DFT results

EAM (force field) predicts that Pt3AgCu4 in P2/m has a volume of 13.1 Å³/atom. MACE-MPA-0 (machine-learned potential) predicts that Ba3SSe2 in P-3m1 has a volume of 36.0 Å³/atom. SevenNet-0 (machine-learned potential) gives ZrCoNiCu in Pmmm a volume of 13.7 Å³/atom. r²SCAN gives Cd5BeS5Se in Cm a volume of 23.9 Å³/atom. PBEsol gives MnNi5Ga6 in Immm (+1% equibiaxial strain in (001)) (remark: not the ground state) a volume of 12.1 Å³/atom. r²SCAN gives TiCo4Cu in F-43m (remark: doubtful) a volume of 12.0 Å³/atom. WC gives LiSr2RuO6 in I4/m (remark: doubtful) a volume of 11.8 Å³/atom. r²SCAN gives Sn6S2SeTe3 in C2/m a volume of 28.6 Å³/atom. PBEsol gives Pd5CdSb in P4/mmm a volume of 16.9 Å³/atom. PET-OMat-S (machine-learned potential) gives SbTeSe3 in P21/m (at 1.5 GPa) (remark: doubtful: the cell's symmetry or starting geometry may have kept it from a lower structure) a volume of 29.6 Å³/atom. r²SCAN gives MnCo3Pd2Ni2 in P-4m2 a volume of 12.3 Å³/atom. r²SCAN gives NbMo in C2/m a volume of 16.7 Å³/atom. rev-vdW-DF2 predicts that TiSnPtSe6 in P3m1 has a volume of 23.0 Å³/atom. LDA predicts that SnGe2SeTe2 in Cm (-0.75% uniaxial strain along [010]) has a volume of 26.0 Å³/atom. MACE-MPA-0 (machine-learned potential) predicts that TaNbPd4 in Cmmm (-1% equibiaxial strain in (001)) has a volume of 16.1 Å³/atom. PBEsol gives Cd3AlGa2Bi3Te3 in Cm (ordering with Cm symmetry, 56% of pairs unlike) a volume of 33.0 Å³/atom. PET-MAD-S 1.6 (machine-learned potential) predicts that SrB2S4 in R-3 has a volume of 22.8 Å³/atom. Experiment gives SrB2S4 (R-3) a volume of 21.93 Å³/atom (diffraction). r²SCAN gives PtPd3Ge4 in Pm a volume of 16.2 Å³/atom. PET-OMAD-S (machine-learned potential) gives W2Mo2P5As3 in Cm (external pressure of 6 GPa) a volume of 14.8 Å³/atom. MACE-MPA-0 (machine-learned potential) predicts that CoPtGeSi3 in R3m has a volume of 15.2 Å³/atom. LDA gives C18H10F6 in P-1 (external pressure of 2 GPa) a volume of 8.4 Å³/atom. In the lab, C18H10F6 (P-1) at ambient pressure shows a volume of 10.45 Å³/atom (183 K, diffraction). PBEsol gives Ni4Te3SO4 in I4mm (spins ferromagnetic) a volume of 16.3 Å³/atom. PET-OMat-S (machine-learned potential) gives Ti2NiZn5 in I4/mmm (-1% equibiaxial strain in (110)) a volume of 14.2 Å³/atom. OFR2 predicts that Ir2CoNiAl4 in P4/mmm has a volume of 12.4 Å³/atom. MACE-MPA-0 (machine-learned potential) predicts that cubic BaVO3 has a volume of 12.9 Å³/atom. HSE06 gives Ag4AlGa3Se8 in C2 a volume of 25.0 Å³/atom. PBEsol predicts that UCu2P2O10 in C2/m (+2% biaxial strain in the (010) plane) has a volume of 13.4 Å³/atom. rVV10 gives monoclinic benzene (C6H6) in P21/c a volume of 9.1 Å³/atom. In the lab, it shows a volume of 8.31 Å³/atom (120 K, diffraction). PBEsol predicts that γ-molybdenum monocarbide (uniaxial strain ε = +2% along [1-100]) has a volume of 10.3 Å³/atom. PBEsol gives Mn3FePdNi3 in P4mm a volume of 12.2 Å³/atom. r²SCAN predicts that ZnIrH6 in R-3 has a volume of 7.6 Å³/atom. PET-MAD-S 1.6 (machine-learned potential) predicts that orthorhombic molybdenum monoboride (+1% equibiaxial strain in (100)) has a volume of 10.4 Å³/atom. When unstrained MoB (I41/amd) is measured, the volume is 10.23 Å³/atom (diffraction).